First-principles data

| formula | space group | case | observed | theory | result |
|---|---|---|---|---|---|
| CaRu2O6 | P-31m | - | - | r2SCAN+rVV10 | crystal density 5.01 g cm⁻³; signed distance to the hull of all other phases (positive above) 14 meV per atom; cohesion energy 5.32 eV/atom |
| Ti8C3N4 | I4/mmm | - | - | r²SCAN | formation enthalpy -1.5 eV/atom |
| SnVB₂O₆ | R-3 | - | - | r²SCAN | crystal density 4.84 g cm⁻³; signed distance to the hull of all other phases (positive above) 49 meV per atom; cohesion energy 6.07 eV/atom |
| Ni2ZnGaGe2 | R3m | - | - | r²SCAN | cell volume per atom 15 Å³ per atom |
| luzonite (Cu₃AsS₄) | - | Ni(Cu) | - | the study of a defect (r2SCAN, along one configuration coordinate) | total Huang-Rhys (HR) factor of the defect centre 3.4; room-temperature linewidth of the acceptor emission band 0.16 eV |
| hexagonal YSF (10-11) | - | - | - | r2SCAN+rVV10 | specific surface energy 1.0 J m⁻² |
| Pd₂Ni₁₃ | P-1 | - | - | r²SCAN | cell volume per atom 11 Å³ per atom |
| TaRh4Zn2 | Cmmm | - | - | r²SCAN | crystal density 12.18 g cm⁻³; signed distance to the hull of all other phases (positive above) 115 meV per atom; cohesion energy 5.17 eV/atom; DOS at E_F 0.42 per eV per atom |
| CrMg₂O₅ | C2/m | - | - | r²SCAN | crystal density 2.81 g cm⁻³; signed distance to the hull of all other phases (positive above) 56 meV per atom; cohesion energy 5.03 eV/atom |
| In₄Zn₉Mg₃Li₄S₂₀ | P1 | P(S) | - | the study of a defect (r2SCAN+rVV10, against HSE06's band edges) | energy of formation of the defect with the Fermi energy at the gap centre, in the growth limit that favours it 1.40 eV |
| Re₂W₄YSr₂Na₃O₂₄ | I-4 | - | - | HSE | cell volume per atom 14 Å³ per atom |
| AlBe₃CuO₅ (10-10) | P6₃mc | - | - | r2SCAN+U | specific surface energy 1.3 J m⁻² |
| Ti16Ge8O47Te | P1 | - | - | HSE | cell volume per atom 20 Å³ per atom |
| Al2GeSe4 | R-3m | - | - | HSE06+D3 | net spin moment 0.0 μB/atom |
| MoW₂TaNaO₁₂ | C2/c | - | - | HSE | theoretical band gap 4.2 eV |
| Al₃CdAuPd₃Ni | Amm2 | - | - | r²SCAN | crystal density 9.66 g cm⁻³; signed distance to the hull of all other phases (positive above) 9 meV per atom; cohesion energy 4.26 eV/atom; DOS at E_F 0.35 per eV per atom |
| Ta7IrGa2 | P2/m | - | - | r²SCAN | formation enthalpy -0.3 eV/atom |
| perovskite CuNdO₃ | Pnma | - | - | r²SCAN | formation enthalpy -2.2 eV/atom |
| Mo₁₅MnMg₈O₃₂ | P-1 | - | - | r2SCAN+U | cell volume per atom 12 Å³ per atom |
| Y₂Si₄N₇ | P1 | - | - | HSE | theoretical band gap with SOC 1.77 eV |
| spinel In₂CdSe₄ | - | - | - | a fit to the RPA's screening (on r2SCAN's bands) | inverse range of the dielectric screening 1.21 Å⁻¹ |
| WLaSbO₆ | P2₁/c | - | - | GGA-PBEsol | theoretical smallest valence-to-conduction band separation at the same k-point 2.84 eV |
| Tl₂Hf₃C₂ | P-3m1 | - | - | r²SCAN | bulk modulus K 127 GPa |
| LiCuZn2Ga2Si6S6 | C2/m | - | - | r2SCAN+rVV10 | formation enthalpy -0.6 eV/atom |
| Al₆Cd₂Te₁₁ | C2 | - | - | r2SCAN+rVV10 | net spin moment 0.0 μB/atom |
| GaAu₂Mg (20-23) | P6₃/mmc | - | - | r²SCAN | specific surface energy 1.0 J m⁻² |
| CdMgAgTlSe₄ | P222₁ | - | - | r²SCAN | formation enthalpy -0.7 eV/atom |
| AlBO₃ | C2/c | - | AlBO3 (R-3c): volume = 7.91 Å³/atom (diffraction) | r²SCAN | cell volume per atom 7 Å³ per atom |
| Nb₂CrSiO₁₀ | P-4 | - | - | r2SCAN+rVV10 | shear modulus of elasticity 55 GPa; tensile modulus 128 GPa |
| NiAlO2 | C2/m | - | - | r²SCAN | maximum on-site magnetic moment 0.85 μ_B; magnetic polarization J 0.00 T; ferromagnetic stabilization energy relative to the lowest competing magnetic order -18 meV per magnetic atom |
| Ga₁₆Y₇Sb (10-11) | P6/mmm | another cut | - | r²SCAN | specific surface energy 1.0 J m⁻² |
| Hf₂Sc₅CsTe₁₂ | P-3 | - | - | r2SCAN+rVV10 | bulk modulus K 25 GPa |